We ran r²SCAN on Au2BaLaZn [Pmmn, No. 59] and found that its ΔHf is -0.64 eV per atom.

We ran r²SCAN+rVV10 on MgTe [Pa-3] and found that its ΔHf is -0.95 eV per atom. Measurements on MgTe (wurtzite, P63mc) find a formation enthalpy of -209.2 kJ/mol (298 K).

When Cu3O4 [P4/mnc, No. 128] is calculated with r²SCAN+U, the ΔHf is -0.58 eV per atom.

We ran r²SCAN on CuMg2 [I4/mcm, No. 140] and found that its ΔHf is -0.09 eV per atom. Experimentally, CuMg2 (Fddd) has a formation enthalpy of -28.65 kJ/mol, or -0.09898 eV/atom (calorimetry).

When aluminum chloride [C2/m, No. 12] (no spin) is calculated with r²SCAN, the ΔHf is -1.78 eV per atom. In the lab, AlCl3 (monoclinic, D0_15 type, C2/m) shows a formation enthalpy of -705.5 kJ/mol, or -1.828 eV/atom (298 K).

When LaNaO4 [P-1, No. 2] is calculated with r²SCAN, the ΔHf is -1.95 eV per atom.

We ran r²SCAN+rVV10 on Bi23MoS6Se30 [Cm, No. 8] and found that its ΔHf is -0.35 eV per atom.

We ran optB86b-vdW on Bi5SbO8(NO3)4 [P2] and found that its ΔHf is -0.93 eV per atom.

When Ni16Sb2Sn14Zr15 [I-42m, No. 121] is calculated with r²SCAN, the ΔHf is -0.70 eV per atom.

We ran r²SCAN on BaNb3O6 [Immm, No. 71] and found that its ΔHf is -2.75 eV per atom.

When O5SSeSm2Zr2 [I4mm, No. 107] is calculated with r²SCAN, the ΔHf is -3.33 eV per atom.

We ran r²SCAN+rVV10 on KSrCa3Co8GaGe7 [I4mm] and found that its ΔHf is -0.31 eV per atom.

We ran r²SCAN on Al4Si3O12 [C2/c] and found that its ΔHf is -3.09 eV per atom.

When 2H-germanium diiodide is calculated with HSE06, the ΔHf is -0.33 eV per atom. In the lab, it shows a formation enthalpy of -88.002 kJ/mol (298 K).

When Al3CoO6 [Pc, No. 7] is calculated with r²SCAN, the ΔHf is -2.79 eV per atom.

When 1T-tantalum carbosulfide [P-3m1, No. 164] is calculated with r²SCAN+rVV10, the ΔHf is -1.08 eV per atom.

We ran r²SCAN+U+rVV10 on O12Sn2Ti5 [P21/m, No. 11] and found that its ΔHf is -2.81 eV per atom.

We ran r²SCAN on RaSc2Os [Cmcm] and found that its ΔHf is -0.27 eV per atom.

When Ba5Bi2S2 [Cmc21, No. 36] is calculated with r²SCAN+rVV10, the ΔHf is -1.67 eV per atom.

When C9Ta10 [R-3m, No. 166] is calculated with r²SCAN, the ΔHf is -0.70 eV per atom. In the lab, TaC0.90 (alloy, γ, Fm-3m) shows a formation enthalpy of -132.8 kJ/mol (298 K).

When Tl3In2AlSe6 [I4/mcm] is calculated with r²SCAN+rVV10, the ΔHf is -0.73 eV per atom.

When manganese(II) phosphate [P21/c, No. 14] is calculated with HSE06, the ΔHf is -2.31 eV per atom. When Mn3(PO4)2 (phase not stated) is measured, the formation enthalpy is -771 kcal/mol (298 K, precipitated).

We ran HSE06 on Na23AgSi12O36 [P1] and found that its ΔHf is -2.39 eV per atom.

We ran r²SCAN+rVV10 on MgB3O3(OH)5·5H2O [P-1] and found that its ΔHf is -1.59 eV per atom.

When CoLa2O4 [I4/mmm, No. 139] is calculated with r²SCAN, the ΔHf is -2.94 eV per atom.

We ran r²SCANh on FK8O23PdTa7 [P4mm, No. 99] and found that its ΔHf is -2.71 eV per atom.

We ran r²SCAN+U+rVV10 on Ba3NiO4 [R-3] and found that its ΔHf is -2.42 eV per atom.

We ran r²SCAN on CaLiMg3N4Y [Pc, No. 7] and found that its ΔHf is -1.08 eV per atom.

We ran r²SCAN+rVV10 on SrNi [P63/mmc] (no spin) and found that its ΔHf is -0.01 eV per atom.

We ran HSE06 on O8SnSr6 [Fm-3m, No. 225] and found that its ΔHf is -2.59 eV per atom.

When As8B9Ge4N9Si4 [P3m1, No. 156] is calculated with r²SCANh, the ΔHf is -0.77 eV per atom.

When AlS6SbSc2 [R-3, No. 148] is calculated with r²SCAN+rVV10, the ΔHf is -1.42 eV per atom.